Within PBEsol, Hf2Zr2TaNbN6 in C2 is found to have a volume per atom of 11.2 Å3/atom. sodium iron arsenide(100) in P4/nmm (t_film = 7.7 Å) was studied in LDA (remark: doubtful), where its work function φ equals 3.33 eV. Measurements on NaFeAs (P4/nmm) find a work function of 2.45 eV (on the (001) face, by laser photoemission, on a cleaved crystal). Within PBE+D3(BJ), wurtzite boron monophosphide(11-20) (t_film = 7.9 Å) is found to have a calculated direct band gap of 1.601 eV. In experiments on BP (F-43m), the smallest direct gap is 4.25 eV (film, photo- and electroreflectance). Within PBEsol, alpha-quartz-type beryllium difluoride(0001) (t_film = 5.2 Å) is found to have a surface energy of 0.87 J m⁻².